{"compound": "tetragonal scheelite BiVO4", "space_group": "I4_1/a, No. 88", "system": "neutral vacancy on the oxygen sublattice, 24-atom cell, μi = μi(pure element)", "method": "MS2", "remark": "doubtful: it includes the strain energy of another functional's geometry", "ΔEf [eV]": 3.8}
{"compound": "monoclinic CoNiSi2 (100)", "space_group": "P2_1, No. 4", "system": "film thickness 13.4 Å", "method": "PBE", "average nearest-neighbor distance [Å]": 2.285, "vertical distance between the film's topmost and bottommost nuclei [Å]": 12.53, "minimum atomic pair distance r_min [Å]": 2.214}
{"compound": "monoclinic W5Mo2 (001)", "space_group": "C2/m, No. 12", "system": "film thickness 10.5 Å", "method": "EAM (force field)", "surface energy [J m-2]": 2.7}
{"compound": "CsCl-type SiRu (110)", "space_group": "Pm-3m, No. 221", "system": "film thickness 10.3 Å", "method": "RPBE", "remark": "doubtful: it includes the strain energy of another functional's geometry", "surface energy [J m-2]": 1.3}
{"compound": "MoNiP", "space_group": "P-62m", "method": "r2SCAN", "electronic density of states near the Fermi level (within about 0.4 eV) [states/eV per atom]": 0.641}
{"compound": "M'-type YTaO4 (010)", "system": "film thickness 16.3 Å", "method": "PBEsol", "computed band gap [eV]": 4.1, "measured": "YTaO4 (P2/c): optical gap 5.1 eV (at an unstated temperature, from absorption and luminescence, on a powder)"}
{"compound": "rhombohedral ordered ZnSe0.4Te0.6", "space_group": "R3m, No. 160", "method": "PBEsol", "θD from the mean sound velocity [K]": 239.4}
{"compound": "MoNbTe4", "space_group": "P-6m2", "system": "V substituting for Mo, 1 in 4", "method": "rev-vdW-DF2", "remark": "doubtful", "electronic density of states near the Fermi level (within about 0.4 eV) [states/eV per atom]": 0.578}